* AcPbTlCl$_{6}$ (Imm2, No. 44): r²SCAN+rVV10 E$_{f}$ -2.03 eV atom⁻¹
* NaK$_{2}$Cl$_{3}$ (P$\bar{3}$m1, No. 164): r²SCAN+rVV10 E$_{f}$ -2.23 eV atom⁻¹
* Ba2HfTiO6 (Amm2): r²SCAN E$_{f}$ -3.53 eV atom⁻¹
* Hf$_{5}$SiBi$_{3}$ (P6$_{3}$/mcm, No. 193): r²SCAN+rVV10 E$_{f}$ -0.36 eV atom⁻¹
* Th$_{2}$RhN$_{2}$ (I4/mmm, No. 139): r²SCAN E$_{f}$ -1.56 eV atom⁻¹
* Cs2LiPS4 (Cmc21): r²SCAN E$_{f}$ -1.18 eV atom⁻¹
* LaSI (Pmmn, No. 59): r²SCAN+D4 E$_{f}$ -2.17 eV atom⁻¹
* KNa2BN2 (I4/mmm): r²SCAN E$_{f}$ -0.66 eV atom⁻¹
* TlPb2SbTe4 (Cmmm): r²SCAN+rVV10 E$_{f}$ -0.36 eV atom⁻¹
* Al$_{5}$Pt (I4/mcm, No. 140): r²SCAN E$_{f}$ -0.45 eV atom⁻¹
* NaBiS2 (Cccm): r²SCAN+rVV10 E$_{f}$ -0.88 eV atom⁻¹
* PtBeSi (C2221): r²SCAN E$_{f}$ -0.55 eV atom⁻¹
* ReBe2 (P63/mmc): r²SCAN E$_{f}$ -0.41 eV atom⁻¹
* Hg2Cd (I4/mmm): r²SCAN E$_{f}$ 0.01 eV atom⁻¹
* TiGe$_{2}$O$_{6}$ (P$\bar{3}$1m, No. 162): r²SCAN E$_{f}$ -2.25 eV atom⁻¹
* SnCsBr$_{2}$Cl (P2$_{1}$/c, No. 14): r²SCAN+rVV10 E$_{f}$ -1.48 eV atom⁻¹
* Hg$_{2}$SrGeF$_{6}$ (Fm$\bar{3}$m, No. 225): r²SCAN E$_{f}$ -2.50 eV atom⁻¹
* AgHgTeBr (Pbam): r²SCAN+rVV10 E$_{f}$ -0.31 eV atom⁻¹
* NiK$_{2}$F$_{6}$ (Fm$\bar{3}$m, No. 225): HSE E$_{f}$ -2.35 eV atom⁻¹ [measured: formation enthalpy -1963 kJ/mol (at 298 K, by solution calorimetry)]
* AlLuF$_{6}$ (P312, No. 149): r²SCAN E$_{f}$ -4.08 eV atom⁻¹
* Rb$_{3}$PO$_{2}$S$_{2}$ (Pnma, No. 62): r²SCAN+rVV10 E$_{f}$ -1.80 eV atom⁻¹
* GaCdAsS (R3m, No. 160): r²SCAN E$_{f}$ -0.62 eV atom⁻¹
* CuSb$_{5}$S$_{8}$ (P$\bar{1}$, No. 2): r²SCAN+rVV10 E$_{f}$ -0.30 eV atom⁻¹
* AuLaAs$_{2}$ (P2$_{1}$/m, No. 11): r²SCAN E$_{f}$ -0.92 eV atom⁻¹